monoclinic Cr₃MnTe₄ in P2/m / PBEsol / cell volume per atom: 21.3 Å^3/atom
wurtzite cadmium telluride / r²SCAN+SOC / C44: 11.45 GPa / VRH Poisson's ratio: 0.347 / longitudinal wave velocity of the polycrystalline aggregate: 3.204 km s⁻¹ / transverse wave speed c_T in a polycrystalline solid: 1.550 km s⁻¹ / θ_D from the mean sound velocity: 158.1 K [experiment: CdTe (F-43m): Debye temperature 164 K (from elastic constants); CdTe (zincblende, F-43m): Poisson's ratio 0.41, longitudinal speed of sound 3.4 km/s (300 K), transverse speed of sound 1.7 km/s (300 K)]
MnCoPd2 in Pmmm, +0.5% uniaxial strain along [001] / MACE-MPA-0 (machine-learned potential) / ΔE vs. the undeformed cell: 0.183 meV atom⁻¹ / axial stress under uniaxial loading (tensile positive): 0.804 GPa
rhombohedral ZrHfPtSe₆ in R3 / rev-vdW-DF2 / electron effective mass m*: 0.62 m_0
monoclinic NiReS₄ in P2/m / PBEsol / E_form: -0.38 eV atom⁻¹
tetragonal WTaGe₂Si₂ in P4/mmm / PBEsol / C33: 426.6 GPa / C44: 187.0 GPa / VRH Poisson's ratio: 0.185 / longitudinal wave velocity of the polycrystalline aggregate: 6.140 km s⁻¹ / transverse wave speed c_T in a polycrystalline solid: 3.815 km s⁻¹ / θ_D from the mean sound velocity: 512.0 K
orthorhombic Mg₃Cd₂Zn₃Se₈ in Cmm2 / GLLB-SC / theoretical E_g (direct): 2.804 eV
SrCa2F6 in P-3m1 / r2SCAN / hole eff. mass (directional harmonic avg.): 2.567 m_0 / Hill-averaged shear modulus G_H: 39.35 GPa / VRH Young's modulus: 102.0 GPa / C11: 131.0 GPa / C12: 57.20 GPa
orthorhombic W₂S₃Te in Pmc2₁ / PBE (remark: doubtful) / electron effective mass m*: 0.54 m_0
delta-titanium hydride in Fm3̄m, -2.25% (110) biaxial strain, out-of-plane dimension fixed / r2SCAN / theoretical energy band gap: 0.00 eV [experiment: unstrained TiH2 (Fm-3m): band gap 0 eV (metallic, no gap)]
2H-gallium antimonide, uniaxial strain ∥ [112̄0]: +2.4% / PBE+D3 / lowest optical-branch frequency at the BZ center (negative for an imaginary mode): 78.29 cm^-1
rhombohedral copper antimony disulfide in R3̄m, at the lattice parameters of CuSbSe₂ / PBE+D3(BJ) / theoretical energy band gap: 0.00 eV [experiment: unstrained CuSbS2 (phase not stated): band gap 1.55 eV (300 K, indirect, optical absorption)]